First-principles data

Fe2CoPdNi4 intermetallic [P4/mmm, #123], superlattice with a 1 + 1 repeat; HSE; total magnetic moment per atom 1.44 μB/atom
NaCuMnTeSe [P3m1], 3 + 3 superlattice; BEEF-vdW; total magnetic moment per atom 1.00 μB/atom
Pt2NiGa intermetallic [I4/mmm, #139]; rMGGAC; total magnetic moment per atom 0.20 μB/atom
CaMnSbH [P4/nmm, #129]; SCAN+rVV10 (remark: not the ground state); total magnetic moment per atom 0.86 μB/atom
manganese gallium selenide Mn2Ga2Se5, two-dimensional (2D) nanosheet, two monolayers in the same orientation, selenium above selenium; BEEF-vdW; total magnetic moment per atom 1.08 μB/atom
VSeS [P3m1], 3 + 3 superlattice; r2SCAN+D3(BJ); total magnetic moment per atom 0.35 μB/atom
CrHfCN [Pmma, #51], superlattice with a 2 + 2 repeat; DFT-LDA; total magnetic moment per atom 0.41 μB/atom
SmSc2Pd3 intermetallic [P4/mmm, #123]; PBEsol+SOC; total magnetic moment per atom 0.98 μB/atom
CoFeAl4 intermetallic [P4/mmm, #123]; GGA-PBEsol; total magnetic moment per atom 0.06 μB/atom
MgNbCo2 intermetallic [Fm-3m, #225]; HSE; total magnetic moment per atom 0.70 μB/atom
UAuSn intermetallic [P63/mmc, #194]; GGA-PBEsol; total magnetic moment per atom 0.89 μB/atom
Ba2Mg4CoPt intermetallic [C2/m, #12], superlattice with a 2 + 2 repeat; HSE; total magnetic moment per atom 0.22 μB/atom
TaCo2Al intermetallic [Fm-3m, #225]; HSE; total magnetic moment per atom 0.50 μB/atom [experimental value: saturation moment per atom = 0.375 μB]
CoFe3PdNi intermetallic [Pm, #6]; HSE; total magnetic moment per atom 2.00 μB/atom
MoNi3 [Pm-3m]; rev-vdW-DF2; total magnetic moment per atom 0.44 μB/atom
MnCuCo4Sn2 intermetallic [P4/mmm, #123], superlattice with a 2 + 2 repeat; HSE (remark: doubtful: it relaxed to a cell whose proportions differ from the given one's by over 8%); total magnetic moment per atom 1.34 μB/atom
chromium molybdenum boride CrMoB3 [C2/m, #12], superlattice with a 2 + 2 repeat; GGA-PBEsol; total magnetic moment per atom 0.08 μB/atom
SmMnGa [P4/nmm]; PBEsol+SOC; total magnetic moment per atom 2.90 μB/atom
manganese platinum sulfide MnPtS4 [C2/m, #12]; HSE03; total magnetic moment per atom 0.50 μB/atom
NdCo2Cd [Pmma]; r²SCAN; total magnetic moment per atom 1.52 μB/atom
YCrO4 [I41/amd]; HSE; total magnetic moment per atom 0.17 μB/atom
Ir3PtCoNi intermetallic [Pm, #6], superlattice with a 1 + 1 repeat; TASK; total magnetic moment per atom 0.58 μB/atom
Ir2Co3Ni3 intermetallic [Pmn21, #31], superlattice with a 2 + 2 repeat; r²SCAN; total magnetic moment per atom 1.12 μB/atom
Co2NiPtCu6 intermetallic [Pm, #6]; GGA-PBEsol; total magnetic moment per atom 0.31 μB/atom
sodium titanium aluminum telluride Na2TiAlTe4 [P-3m1, #164], superlattice with a 1 + 1 repeat; WC; total magnetic moment per atom 0.12 μB/atom
sodium samarium telluride NaSmTe2 [R-3m, #166]; r2SCAN+SOC; total magnetic moment per atom 1.29 μB/atom
Ta2MoFe intermetallic [P4/mmm, #123]; DFT-LDA; total magnetic moment per atom 0.09 μB/atom
CrFeNi8 intermetallic [P4/m, #83], superlattice with a 1 + 1 repeat; GGA-PBEsol (remark: doubtful); total magnetic moment per atom 0.36 μB/atom
chromium iron nitride Cr3Fe3N2 [P321, #150], superlattice with a 1 + 1 repeat; HSE; total magnetic moment per atom 0.97 μB/atom
TaFe4Zn intermetallic [F-43m, #216]; mBEEF; total magnetic moment per atom 1.12 μB/atom
Hf8VMo intermetallic [P21/m, #11], superlattice with a 2 + 2 repeat; r²SCAN; total magnetic moment per atom 0.21 μB/atom
Fe2CoGe [F-43m]; r²SCAN; total magnetic moment per atom 1.48 μB/atom [experimental value: saturation moment per atom = 1.25 μB (polycrystal, 5 K, SQUID magnetometry at 5 T)]